{"formula": "Mg3CdZr4Zn4", "sg": "I4mm", "xc": "HSEsol", "calculated band gap E_g [eV]": 0.00}
{"formula": "L21 GaNi₂Ti", "xc": "HSEsol", "density of electronic states g(E) within roughly 0.2 eV on either side of the Fermi level [states/eV per atom]": 0.591, "avg. Fermi velocity v_F [10⁵ m/s]": 3.658}
{"formula": "Ga2AlP2As", "sg": "P-3m1", "case": "at 6 GPa", "xc": "DFT-PBEsol", "change in cell volume [%]": -5.442}
{"formula": "AuLiO₂Te₂Y₂", "sg": "P4̄m2, #115", "case": "uniaxial strain ε = +2.4% along [100]", "xc": "DFT (LDA)", "remark": "without LO-TO splitting", "top zone-centre optical mode [cm-1]": 479}
{"formula": "LiNbO3-type magnesium titanium trioxide", "sg": "R3c, #161", "xc": "N12", "bulk modulus B [GPa]": 171, "experimental value": "MgTiO3 (R-3): bulk modulus = 161 GPa (single crystal, high-pressure single-crystal X-ray diffraction)"}
{"formula": "3R-copper aluminum dioxide", "case": "biaxially strained by +3% in the (101̄0) plane", "xc": "DFT (r2SCAN)", "volume per atom [Å³/atom]": 10.3, "experimental value": "unstrained CuAlO2 (R-3m): volume = 10.04 Å³/atom (diffraction)"}
{"formula": "Sn4RuP4", "sg": "P1", "xc": "DFT (LDA)", "remark": "doubtful: it includes the strain energy of another functional's geometry", "enthalpy of formation [eV per atom]": -0.18}
{"formula": "Ni₃O₆Pt", "sg": "R3, #146", "case": "biaxially strained by +1% in the (0001) plane", "xc": "DFT-PBEsol", "maximum site-projected spin moment [Bohr magnetons]": 1.258, "strain energy E_s [meV/atom]": 1.887, "mean in-plane stress (negative in compression) [GPa]": 3.182}
{"formula": "HgPb₄SSe₄", "sg": "R3m, #160", "xc": "DFT (r2SCAN)", "enthalpy of formation [eV per atom]": -0.42}
{"formula": "Mg₃Nb₂O₈", "sg": "C2/m, #12", "xc": "hybrid DFT (HSE06)", "calculated min. direct gap [eV]": 6.084}
{"formula": "Mn₂ScSi₂", "sg": "I4/mmm, #139", "xc": "MACE-MPA-0 (machine-learned potential)", "remark": "without LO-TO splitting", "top zone-centre optical mode [cm-1]": 413}
{"formula": "niobium trialuminide (NbAl₃)", "sg": "P4/mmm, #123", "xc": "DFT (LDA)", "volume per atom [Å³/atom]": 16.0}